Calculated properties

At the GFN1-xTB (tight binding) level, BeGa₂O₄ in P2₁/m, #11 (biaxially strained by +2.4% in the (001) plane) (remark: without LO-TO splitting) shows a highest-frequency Γ mode without LO–TO splitting of 665 cm-1.
At the MACE-MPA-0 (machine-learned potential) level, AuCu₃In₄ in P3m1, #156 (remark: without LO-TO splitting) shows a highest-frequency Γ mode without LO–TO splitting of 192 cm-1.
At the Tersoff (force field) level, ordered Ge₀.₇₅Si₀.₂₅ in P6̄m2, #187 (uniaxial [0001] strain of -3%) (remark: without LO-TO splitting) shows a highest-frequency Γ mode without LO–TO splitting of 447 cm-1.
At the PET-OMat-S (machine-learned potential) level, YSc2Al2N5 in R-3m (remark: without LO-TO splitting) shows a highest-frequency Γ mode without LO–TO splitting of 677 cm-1.
According to PBE, K₄CdP₂ in R3̄m, #166 (remark: without LO-TO splitting) has a highest-frequency Γ mode without LO–TO splitting of 327 cm-1. Experimentally, it has a highest zone-centre phonon of 355 cm⁻¹ (powder, far-infrared absorption).
According to PBE, PbSnSSe in Pmm2, #25 (shear strain of +3% between the [010] and [100] directions) (remark: without LO-TO splitting) has a highest-frequency Γ mode without LO–TO splitting of 150 cm-1.
According to PET-OMAD-S (machine-learned potential), ordered In₀.₇₅Ga₀.₂₅Te in I422, #97 (remark: without LO-TO splitting) has a highest-frequency Γ mode without LO–TO splitting of 183 cm-1.
According to PBEsol, 4H-SiC in P63mc (-1.6% uniaxial strain along [0001]) (remark: without LO-TO splitting) has a highest-frequency Γ mode without LO–TO splitting of 928 cm-1. As measured, unstrained SiC (3C (zinc blende), F-43m) has a highest zone-centre phonon of 797.5 cm⁻¹ (292 K, FTIR reflectance).